DFT results

crystal	space group	case	experiment	theory	remark	result
BiS3Sc4	I4/mmm	-	-	GGA-PBEsol	-	DOS near E_F (about ±0.2 eV) 0.470 states/eV per atom
CCo2Cr2	R-3m	-	-	r²SCAN	-	density 7.367 g/cm³; average distance from each atom to its closest neighbor 2.155 Å; cell parameter a 2.713 Å; c 24.80 Å; mean Co-site bond distance (CN = 12) 2.617 Å
Cu5GaAl4	P4/mmm	-	-	GGA-PBEsol	-	bulk elastic modulus 124 GPa
C7H4Br2O	P21/m	-	-	HSE06+D3(BJ)	-	effective mass of electrons 4.86 m₀
Ba3O9Y4	R3	-2.4% (0001) biaxial strain	unstrained Ba3O9Y4 (R3): band gap 5.59 eV (powder, diffuse reflectance)	r²SCAN	-	calculated band gap E_g 4.1 eV
C8H12Cl4N4O2V2	P-1	at 0.5 GPa	-	SCAN+rVV10	-	net spin moment 0.1 Bohr magnetons per atom
Ag2LiSe4Ta	P-42m	-	-	WC	-	heat of formation -0.6 eV atom⁻¹
Pb4SSe2Te	C2/m	ε_biax = +1.5% in the (001) plane, all other strains zero	-	rev-vdW-DF2	doubtful	effective mass of electrons 0.13 m₀